compound; space group; case; method; remark; highest zone-center phonon frequency [cm-1]; experiment
monoclinic Bi2La2PSbY2; P2/m; -; PET-MAD-S 1.6 (machine-learned potential); without LO-TO splitting; 215; -
orthorhombic MoTa8W3; Immm; -; EAM (force field); without LO-TO splitting; 208; -
trigonal Se; -; +4.5% biaxial strain in the (0001) plane; r²SCAN+D3(BJ); without LO-TO splitting; 247; unstrained Se (P3221): highest zone-centre phonon 237 cm⁻¹ (Raman-active A1 mode)
orthorhombic CdO3Ti; Cmc2_1; on the lattice of ZnTiO3; GGA-PBEsol; without LO-TO splitting; 742; unstrained CdO3Ti (R-3): highest zone-centre phonon 694 cm⁻¹ (powder, Raman spectroscopy)
tetragonal HfP2V3; I4mm; +0.75% biaxial strain in the (110) plane; GGA-PBEsol; without LO-TO splitting; 414; -
RbTlPdF3Br; Pm; +2% biaxial strain in the (001) plane, other dimensions held; r²SCAN; without LO-TO splitting; 495; -
cubic Mo2NbTa; Fm-3m; -; GGA-PBEsol; without LO-TO splitting; 250; -
cubic Al2RuTi; Fm-3m; -; N12; without LO-TO splitting; 387; -
trigonal S2Se4Sn3; P-3m1; -; r²SCAN+D3(BJ); without LO-TO splitting; 328; -
monoclinic H3KSi; P2_1/m; -; r²SCAN; without LO-TO splitting; 1948; -
monoclinic CdSeTe2Zn2; P2; +2.4% uniaxial strain along [010], other dimensions held; Stillinger-Weber (force field); "doubtful: it relaxed to a cell whose proportions differ from the given one's by over 8%; without LO-TO splitting"; 262; -
hexagonal Mo; P6/mmm; -; GAM; without LO-TO splitting; 218; -
Lu2OSeF2; R-3m; -1% biaxial strain in the (11-20) plane; GGA-PBEsol; without LO-TO splitting; 539; -
hexagonal CSiSn2; P-6m2; -; r²SCAN; without LO-TO splitting; 563; -
rhombohedral B2BaHfO6; R-3; +2% uniaxial strain along [11-20], other dimensions held; HSE; without LO-TO splitting; 1266; -
L12 Rh3Ta; -; +2.4% uniaxial strain along [001], other dimensions held; GGA-PBEsol; without LO-TO splitting; 218; -
hexagonal Ge2Pt3Sn; P6/mmm; -; DFT-LDA; without LO-TO splitting; 246; -
cubic CrGe; P2_13; +1.5% biaxial strain in the (001) plane; MACE-MPA-0 (machine-learned potential); without LO-TO splitting; 245; -
orthorhombic Al3As3BiGa; Pmm2; -; r²SCAN; without LO-TO splitting; 369; -
tetragonal Mg4RbSb3; P4/mmm; -; LC-ωPBE+SOC; without LO-TO splitting; 295; -
orthorhombic Al2In3P4Sb; Imm2; +0.8% uniaxial strain along [100]; SevenNet-0 (machine-learned potential); without LO-TO splitting; 370; -
hexagonal InScTe2; P6_3/mmc; -; HSE; without LO-TO splitting; 258; -
orthorhombic F6NO2Pt; Cmmm; -; rVV10; without LO-TO splitting; 2312; -
tetragonal I3PbTl; I4/mcm; -; r²SCAN; without LO-TO splitting; 121; -
orthorhombic B4Cr; Immm; +1.6% biaxial strain in the (001) plane, other dimensions held; PET-OMAD-S (machine-learned potential); without LO-TO splitting; 910; -
rhombohedral LaO9Sr3Y3; R3; -; GGA-PBEsol; without LO-TO splitting; 633; -
orthorhombic Ag3Al2Au3GaY3; Imm2; +3.6% uniaxial strain along [001], other dimensions held; r²SCAN; without LO-TO splitting; 199; -
cubic Al4HfSc; F-43m; -; HSE; without LO-TO splitting; 486; -
InS; R-3m; +3% shear strain between [11-20] and [0001]; r²SCAN+D3(BJ); without LO-TO splitting; 296; unstrained InS (Pnnm): highest zone-centre phonon 317.6 cm⁻¹ (single crystal, 300 K, Raman scattering)
cubic PtTi3; Pm-3n; +3% shear strain between [001] and [110]; HSE; without LO-TO splitting; 310; -
Al4InP3Se3; Pmm2; -; GGA-PBEsol; without LO-TO splitting; 452; -
monoclinic HNaSn; P2_1/m; -; HSE; without LO-TO splitting; 1466; -